{"compound": "Ti2ZnH2", "space_group": "I4/mmm", "method": "rev-vdW-DF2", "volume [A^3/atom]": 10.4}
{"compound": "LiCuS", "space_group": "F-43m", "method": "r2SCAN meta-GGA", "volume [A^3/atom]": 14.1}
{"compound": "NiS4Zr2", "space_group": "Cm, monoclinic", "method": "r2SCAN meta-GGA", "volume [A^3/atom]": 19.4}
{"compound": "neodymium orthotantalate (NdTaO4)", "space_group": "Pnma, orthorhombic", "method": "r2SCAN+rVV10", "volume [A^3/atom]": 13.4, "measured": "NdTaO4 (C2/c): volume = 13.12 Å³/atom (diffraction)"}
{"compound": "Li2MgSn", "space_group": "P63/mmc, hexagonal", "method": "DFT (PBE)", "volume [A^3/atom]": 21.9}
{"compound": "Ca4N3Sr2", "space_group": "C2/m, monoclinic", "method": "r2SCAN+rVV10", "volume [A^3/atom]": 25.8}
{"compound": "GeMn2Ni3", "space_group": "P63/mmc, hexagonal", "method": "r2SCAN+rVV10", "volume [A^3/atom]": 12.3}
{"compound": "PtSbSi", "space_group": "P213, cubic", "method": "DFT (PBE)", "volume [A^3/atom]": 20.0, "measured": "PtSbSi (Pbca): volume = 18.99 Å³/atom (diffraction)"}